Formula, Space group, System, Method, Remark, Result, experiment
ScTaB4, "Pmmm, No. 47", -1% biaxial strain in the (001) plane, DFT (PBE), -, volume 9 Å³/atom, -
BaCdFeH6, F-43m, -, DFT (PBE), -, formation energy -0.2 eV/atom, -
YSc2GaN4, "I4/mmm, No. 139", -, DFT (PBE), -, lowest optical phonon at the zone centre (negative if imaginary) -197.6 cm⁻¹, -
Cd2MgPb, "P63/mmc, No. 194", -, MACE-MPA-0 (machine-learned potential), doubtful: it relaxed to a cell whose proportions differ from the given one's by over 8%; without LO-TO splitting, highest zone-center phonon 179 cm-1, -
ZnSiN2, "R3m, No. 160", -, DFT (PBEsol), doubtful, mean electronic relative permittivity 6.136, -
ordered RuGe0.5Si0.5, "P21/m, No. 11", -, DFT (PBEsol), -, density of states within about 0.2 eV of the Fermi level 0.694 states/eV per atom, -
ordered ZnS0.5Se0.5, "P-4m2, No. 115", +1.5% biaxial strain in the (001) plane, r2SCAN meta-GGA, -, strain normal to the (001) plane -1.840 %, -
TaVC2, P63mc, -, DFT-LDA, doubtful: the cell is unstable against strain in DFT, elastic constant C11 303.5 GPa; elastic constant C12 331.3 GPa; elastic constant C13 132.1 GPa; elastic constant C33 389.2 GPa; elastic constant C44 99.83 GPa, -
Zn2SnSiO6, R3, "+2.4% biaxial strain in the (0001) plane, other dimensions held", PBE+D3(BJ), -, electron effective mass 0.23 m_e, -
ordered GaSe0.25S0.75, "Pm, No. 6", -, DFT (PBEsol), -, formation energy -0.6 eV/atom, -
Nb3Al3C5, P63/mmc, -, DFT (PBEsol), -, volume 11 Å³/atom, -
GeSb2Se2Te2, -, isolated sheet, DFT (PBEsol), -, theoretical band gap 0.2 eV, -
In2GaNAs2, "Imm2, No. 44", +0.8% biaxial strain in the (010) plane, DFT (PBE), -, lattice constant a 3.953 Å; lattice constant b 12.17 Å; lattice constant c 5.654 Å; density 5.656 g/cm³; mean distance to the nearest neighbour 2.298 Å; shortest distance from In to its first shell of neighbours 2.202 Å, -
KCuH2O2, "C2, No. 5", -, r2SCAN meta-GGA, doubtful: it includes the strain energy of another functional's geometry, formation energy -1.0 eV/atom, -
SrMg3, "P63/mmc, No. 194", +2.25% biaxial strain in the (0001) plane, MACE-MPA-0 (machine-learned potential), -, volume 31 Å³/atom, -
ordered YScAl0.5In0.5P3, "P2/m, No. 10", -, r2SCAN meta-GGA, -, density of states within about 0.4 eV of the Fermi level 0.115 states/eV per atom, -
Al4N3F3, "C2, No. 5", +1% biaxial strain in the (001) plane, PET-OMAD-S+D3(BJ) (machine-learned potential), -, "energy relative to the unstrained cell 2.064 meV/atom; mean in-plane stress, positive in tension 3.398 GPa", -
Nb, Im-3m, -, DFT (PBE), -, volume 18 Å³/atom, volume 18.07 Å³/atom (diffraction)
HfSi3O8, "C222, No. 21", -, HSE06 hybrid DFT, -, theoretical band gap 6.5 eV, -
LiFeS2O8, "C2/m, No. 12", -, PBE+U, doubtful, electron effective mass 3.71 m_e, -
cuprite (Cu2O), -, "+2.4% biaxial strain in the (001) plane, other dimensions held", MACE-MPA-0 (machine-learned potential), -, "energy relative to the unstrained cell 10.36 meV/atom; mean in-plane stress, positive in tension 4.927 GPa", -
Y4AlN5, "I4/mmm, No. 139", -, SevenNet-0 (machine-learned potential), -, formation energy -1.5 eV/atom, -
K2B4MnO9, "C2, No. 5", -, PBE+U, -, magnetic moment 0.2 μB/atom, -
TaNb2VC3, R3m, -, MACE-MPA-0 (machine-learned potential), without LO-TO splitting, highest zone-center phonon 630 cm-1, -